Simulation summary

According to GW (G0W0@PBE), ordered ScGa$_{0.5}$Al$_{0.5}$S$_3$ (space group Cm) has a calculated band gap of 2.40 eV.
According to HSE06@PBE, the (10$\bar{1}$0) facet of ZnO (film thickness 5.7 Å) has a calculated band gap of 2.96 eV. Measurements on bulk ZnO (P63mc) find a band gap of 3.4 eV (298 K).
At the PBE0@PBE level, the (010) facet of SnS (space group Pnma) (film thickness 8.0 Å) shows a calculated band gap of 2.30 eV. Experimentally, bulk SnS (orthorhombic, Pnma) has a band gap of 1.09 eV (300 K, direct).
At the HSE06@PBE level, TlBiF$_4$ (space group P$\bar{4}$2$_1$m) shows a calculated band gap of 4.80 eV.
According to DFT (PBE), the (101) facet of NaGaSe$_2$ (space group I4/mcm) (film thickness 9.9 Å) has a calculated band gap of 1.92 eV.
According to HSE06 hybrid DFT, the (11-20) surface of LiCuClBr (space group P3m1) (11.6 Å film) has a calculated band gap of 4.01 eV.
At the HSE06 hybrid DFT level, ScInGeSiO$_7$ (space group P1) shows a calculated band gap of 5.17 eV.
At the DFT (PBEsol) level, the (11-20) surface of GeSi2 (space group P-3m1) (3.9 Å film, hydrogen-capped) shows a calculated band gap of 1.99 eV.
At the optB88-vdW level, zinc-blende CdSe (space group F$\bar{4}$3m) shows a calculated band gap of 0.39 eV. Experimentally, it has a band gap of 1.7 eV (zincblende, 300 K).
According to r2SCAN meta-GGA, a (0001)-cut slab of Fe$_3$Co$_2$ (~8 Å thick ({111} of the parent cubic lattice), outermost Co replaced by Pd) has a calculated band gap of 0.00 eV.
At the DFT (PBEsol) level, the (010) facet of ordered Si$_{0.5}$Ge$_{0.5}$ (space group Imm2) (H-terminated 12.9 Å slab) shows a calculated band gap of 0.40 eV. In the lab, Si0.5Ge0.5 (alloy, amorphous) shows an optical gap of 1.45 eV (film, hydrogenated a-Si,Ge:H, about 50 at.% Ge, glow discharge, Tauc plot).
According to revTPSS, MnCoP (space group P-62m) has a calculated band gap of 0.00 eV.
According to PBE0@PBE, a sheet of Hf2SSe3 (space group Pm) (2 layers) has a calculated band gap of 2.06 eV. As measured, bulk Hf2SSe3 (alloy, P-3m1) has a band gap of 1.35 eV (300 K, optical absorption edge).
According to DFT (PBEsol), the (100) surface of rutile-type PdF2 (space group P42/mnm) (9.6 Å film) has a calculated band gap of 0.00 eV.
According to rVV10, AsSbS3 (space group C2/m) has a calculated band gap of 0.62 eV. When AsSbS3 (amorphous) is measured, the optical gap is 1.93 eV (film, 298 K, indirect allowed Tauc fit, as-prepared, optical transmission).
At the HSEsol level, CuPt-type In$_{0.5}$Al$_{0.5}$P shows a calculated band gap of 1.99 eV. Measurements on In0.5Al0.5P (alloy, F-43m) find a smallest direct gap of 2.69 eV (film, 5 K).
At the PBE0@PBE level, an isolated sheet of Sb$_2$Se$_3$ (space group Pnma) (1 layer thick) shows a calculated band gap of 1.99 eV. In the lab, bulk Sb2Se3 (orthorhombic, Pnma) shows a band gap of 1.2 eV.
At the HSE06 hybrid DFT level, BiSbSe$_3$ (space group R3m) (remark: doubtful: the step to a band edge, which was taken from another method's bands, may not hold here) shows a calculated band gap of 0.22 eV.
At the PBE0@PBE level, the (110) facet of SnHfO$_4$ (space group I4$_1$md) (film thickness 4.8 Å) shows a calculated band gap of 4.83 eV.
At the HSE06 hybrid DFT level, ordered Cd$_{0.5}$Zn$_{0.5}$O (space group Cm) shows a calculated band gap of 1.54 eV.
At the HSE06@PBE level, the (110) facet of CdTe (film thickness 9.4 Å) shows a calculated band gap of 2.01 eV. Experiment gives bulk CdTe (cubic, F-43m) a band gap of 1.44 eV (direct).
At the HSE06@PBE level, a sheet of monoclinic InSe (space group C2/m) (4 layers) shows a calculated band gap of 1.89 eV. Experimentally, InSe (R3m) has a band gap of 1.47 eV (nanostructure, 5 layers, 300 K, Photoluminescence).
According to HSE06@PBE, InGaAlSb$_3$ (space group Imm2) has a calculated band gap of 0.88 eV.
At the HSE06+D3(BJ) level, ferroelectric LiNbO3 (space group R3c) shows a calculated band gap of 4.99 eV. In the lab, it shows a band gap of 4.0 eV (approximate).